First-principles data

With B3LYP, we obtain for α-KHF2 (I4/mcm) a lattice parameter a of 5.714 Å and a c lattice constant of 6.883 Å. Measurements on it find a = 5.668, c = 6.801 Å (X-ray diffraction).
Calculations on Mn2Al3Si3O11(OH)3 (P21/m) with HSE06 yield an average volume per atom of 9 Å^3/atom. Experiment gives Mn2Al3Si3O11(OH)3 (P21/m) a volume of 9.33 Å³/atom (diffraction).
Calculations on NaCl-type sodium bromide with BLYP yield a ΔH_f of -1.7 eV/atom. Measurements on it find a formation enthalpy of -361 kJ/mol (compiled standard enthalpy).
With SCAN, we obtain for zinc-blende indium phosphide an average volume per atom of 26 Å^3/atom. In experiments on it, the volume is 25.41 Å³/atom (diffraction).
Calculations on sodium sulfite (P3̄, no. 147) (on the r2SCAN structure) with AFQMC yield a cohesive energy E_coh of 4.07 eV/atom. In the lab, it shows a cohesive energy of 2364 kJ/mol (298 K).
Calculations on L10 iron platinum with B3LYP yield a lattice parameter a of 2.788 Å and a c lattice constant of 3.791 Å. In experiments on it, a = 2.722, c = 3.7 Å (diffraction).
With PBE0, we obtain for β-iron selenide (P4/nmm, no. 129) an average volume per atom of 25 Å^3/atom. Measurements on it find a volume of 19.68 Å³/atom (293 K, diffraction).
Calculations on iridium trisilicide (P6₃mc, no. 186) with AM05 yield a lattice parameter a of 4.740 Å and a c lattice constant of 6.226 Å. Experiment gives it a = 4.35, c = 6.63 Å (hexagonal).
Calculations on claudetite (As2O3) (P21/c) with PBE yield an average volume per atom of 19 Å^3/atom. In the lab, it shows a volume of 15.30 Å³/atom (diffraction).
Calculations on Cs2HgCl4 (Pnma) with r2SCANh yield a ΔH_f of -1.7 eV/atom.
Calculations on hcp cadmium with MS2 yield a polycrystalline shear modulus G of 28.6 GPa, an orientation-averaged Young's modulus of 73.8 GPa, an effective isotropic Poisson ratio of 0.293, an elastic modulus C11 of 141 GPa, an elastic modulus C12 of 50.4 GPa and an elastic modulus C13 of 40.5 GPa. Measurements on Cd (P63/mmc) find a shear modulus of 24 GPa (hexagonal), a Young's modulus of 50 GPa (hcp), a Poisson's ratio of 0.3 (293 K, isotropic solid), a C11 of 121 GPa (hexagonal, single crystal, 293 K, isothermal), a C12 of 39.5 GPa (hcp, single crystal, 300 K, adiabatic) and a C13 of 40.6 GPa (hcp, single crystal).
With r2SCAN+D4, we obtain for kagome Fe3Sn2 (R-3m) a lattice parameter a of 5.316 Å and a c lattice constant of 19.868 Å. In the lab, Fe3Sn2 (R-3m) shows a = 5.344, c = 19.845 Å (rhombohedral).
Calculations on lithium azide (C2/m, no. 12) with rev-vdW-DF2 yield a ΔH_f of -0.2 eV/atom. As measured, LiN3 (C2/m) has a formation enthalpy of 10.8 kJ/mol (298 K).
Calculations on L21 Co₂FeSi with HSE06+D3 yield a ΔH_f of -0.6 eV/atom. Measurements on Co2FeSi (Fm-3m) find a formation enthalpy of -154 kJ/mol (powder, 298 K, high-temperature direct synthesis calorimetry).
With r2SCANh, we obtain for alpha-quartz germanium dioxide (P3₁21, no. 152) a theoretical smallest valence-to-conduction band separation at the same k-point of 5.34 eV. Experimentally, GeO2 (P3121) has a band gap of 6.6 eV (hexagonal, quartz type).
With PET-OMATPES (a learned potential that was trained on r2SCAN), at its own relaxed structure and not DFT's, we obtain for potassium hydride (Fm3̄m, no. 225) a ΔH_f of -0.3 eV/atom. As measured, it has a formation enthalpy of -57.82 kJ/mol (B1, 298 K).